Calculated properties

trigonal HgAlSCl (P3m1), point defect Au_Hg, 1 in 9
functional: rVV10
lattice constant a: 3.630 Å
lattice constant c: 9.343 Å
mean distance from the doped site to its 12 nearest neighbours: 3.627 Å
change in volume per atom: 1.308 %

rhombohedral Mg₂Hf₂Pt₃ (R-3m)
functional: DFT (PBEsol)
elastic constant C33: 144.6 GPa
elastic constant C44: 47.77 GPa
Poisson's ratio (Hill average): 0.335
longitudinal speed of sound in a polycrystal: 3.839 km/s
transverse speed of sound in a polycrystal: 1.914 km/s
elastic Debye temperature: 241.0 K

HfSnS2 (R-3m), neutral S vacancy, 36-atom cell
functional: HSE06 hybrid DFT
density of states within about 0.4 eV of the Fermi level: 0.398 states/eV per atom

Zr6PdSe2, (10-10) film, about 13 Å thick (on the ordered crystal's own axes)
functional: HISS
remark: doubtful: this k-mesh is coarse for a metal
work function: 3.68 eV

CsCl-type BaSe
functional: HSE06 hybrid DFT
volume: 31.2 Å³ per atom
observed: BaSe (Fm-3m): volume = 35.94 Å³/atom (diffraction)

monoclinic In₄GaAs₂N₃ (C2/m)
functional: SCAN+rVV10
remark: doubtful: it includes the strain energy of another functional's geometry
energy of mixing from In4GaN5 and In4GaAs5 in the I4/m structure: 214.8 meV/atom

monoclinic CuF₃ (C2/m)
functional: r2SCAN+D3(BJ)
largest spin moment on one atom: 1.204 μB

rhombohedral HfSn₂Se₆ (R-3), 2D form, 1 layer
functional: HSE06+D3
calculated smallest direct gap: 1.449 eV